Simulation summary

| compound | space group | method | result | experiment |
|---|---|---|---|---|
| Y4FeRuNi2 | I4/mmm, No. 139 | r2SCAN | enthalpy of formation -0.15 eV per atom | - |
| HgAsAlSeTe3 | P1, No. 1 | rev-vdW-DF2 | lowest zone-center optical phonon frequency (negative if imaginary) 38.26 cm^-1 | - |
| Ca2PCl | R-3m, No. 166 | PET-OMat-S (machine-learned potential) | volume per atom 25.8 Å^3/atom | - |
| Mg2CdZn3Te6 | P3m1, No. 156 | MACE-MPA-0+D3(BJ) (machine-learned potential) | elastic modulus C44 11.96 GPa; ν_H 0.351; polycrystalline longitudinal sound velocity 3.648 km/s; transverse sound velocity v_t of the polycrystalline aggregate 1.748 km/s; θ_D from the mean sound velocity 185.8 K | - |
| zinc-blende ZnSe | F-43m | LDA | volume per atom 21.5 Å^3/atom | volume = 22.55 Å³/atom (diffraction) |
| AlSiTe3 | C2/m | HSE06 | calculated bandgap 1.68 eV | - |
| Co4Pt5 | I4/mmm, No. 139 | EAM (force field) | elastic modulus C44 97.67 GPa; ν_H 0.373; polycrystalline longitudinal sound velocity 4.473 km/s; transverse sound velocity v_t of the polycrystalline aggregate 2.011 km/s; θ_D from the mean sound velocity 286.3 K | - |
| palladium monosilicide | Pm-3m, No. 221 | LAK | average DOS within approximately ±0.2 eV of the Fermi level 0.339 states/eV per atom; avg. Fermi velocity v_F 9.244 10⁵ m/s | - |